DFT results

Within r²SCAN+rVV10, NiC2N2S2 (#12) is found to have an average volume per atom of 15.6 Å³/atom. As measured, it has a volume of 15.96 Å³/atom (2 K, diffraction).